Computed values

crystal  symmetry  case  theory  cell volume per atom [A^3/atom]  experiment
SrBi2SnO6  No. 146  4 GPa  PBEsol+D3  14.6  -
Sr4MgO5  No. 139  -  DFT-r2SCAN  15.9  -
Zr2AuC  P63/mmc  -  DFT (LDA)  16.2  -
MgZnO2  No. 160  2 GPa  DFT-r2SCAN  11.7  -
RuW3O8  No. 71  -  DFT-HSE06  10.9  -
RbKCa2Sb2  No. 99  -  DFT-PBEsol  38.6  -
h-boron nitride  -  uniaxial strain ε = +0.5% along [11-20]  DFT (LDA)  8.7  unstrained BN (P63/mmc): volume 9.04 Å³/atom (diffraction)
Ba2YLuO5  No. 1  -  r²SCAN+D3(BJ)-ATM  18.0  -